Calculated properties

Li2Ba2Mg2Al2GeSiN8 (P-4)
functional: an estimate of Ce³⁺'s light (PBEsol ΔSCF and a learned potential's force constants, scaled to measurement)
estimated Eem (Ce³⁺, 5d→4f): 1.73 eV

LiGd2SiB3O10 (P21)
functional: an estimate of Ce³⁺'s light (PBEsol ΔSCF and a learned potential's force constants, scaled to measurement)
estimated Eem (Ce³⁺, 5d→4f): 3.27 eV

YAl₃S₆ (P4/ncc)
functional: an estimate of Ce³⁺'s light (r2SCAN+U ΔSCF and a learned potential's force constants, scaled to measurement)
estimated Eem (Ce³⁺, 5d→4f): 3.05 eV

Cs₃CaH₅ (Immm)
functional: an estimate of Ce³⁺'s light (r2SCAN+U ΔSCF and a learned potential's force constants, scaled to measurement)
estimated Eem (Ce³⁺, 5d→4f): 1.85 eV